(NH4)4(H6TeO6)2(P4O12)·2H2O (P-1): theory against experiment

### Volume
| source | value | notes |
|---|---|---|
| measured | 9.59 Å³/atom | diffraction |
| r2SCAN+rVV10 | 9.4 Å³/atom | calculated |